With r2SCAN, we obtain for Gd3InTa12O36 (Cm, no. 8) a ΔHf of -3.17 eV/atom.
With RPBE, we obtain for a (01-18)-oriented surface of HfNb3C4 (R-3m, no. 166) a RPBE-calculated nitrogen adsorption energy ΔE_N* of 0.13 eV.
With HSE06, we obtain for CuCdGaS3 (Cm) a calculated Eg of 1.42 eV.
Calculations on LuSb15Br48 (Cm, no. 8) with HSE06+D3 yield a calculated Eg of 3.52 eV.
With r2SCAN, we obtain for LaPb2Bi2 (R-3m, no. 166) a mean atomic volume of 36.5 Å³ per atom.
Calculations on a (11-20)-oriented surface of LaPd2In (P63/mmc, no. 194) with r2SCAN yield a surface energy of 1.09 J/m2.
Calculations on a (11-20)-oriented surface of ZnInAsSe (R3m, no. 160) with band alignment in G0W0 (on r²SCAN's bands) yield a G0W0 ionization potential of the most stable surface of 5.82 eV and an electron affinity from one-shot GW of 4.66 eV.
Calculations on Sr2Zn2I (R-3m) with r²SCAN+rVV10 yield a mean atomic volume of 30.6 Å³ per atom.
As measured, Ba2SiO4 (Pnma) has a volume of 15.84 Å³/atom (diffraction). With r2SCAN, we obtain for barium orthosilicate (Pnma, no. 62) a mean atomic volume of 18.7 Å³ per atom.
With HSE06, we obtain for Ca3AlAs3 (Pnma, no. 62) a calculated minimum direct energy gap of 1.35 eV and a calculated Eg (with SOC) of 1.26 eV.
With r2SCAN, we obtain for nitrogen at an interstitial site in Mo5C2 (C2/c, no. 15) an interstitial nitrogen binding energy of 0.91 eV, a ΔV_rel(N_i) of 4.6 Å^3 and a change in total magnetic moment of the cell on adding one N atom of 0.00 μ_B.
Calculations on a (001)-oriented surface of LiTi4O8 (Cm, no. 8) with r2SCAN yield a surface energy of 0.72 J/m2.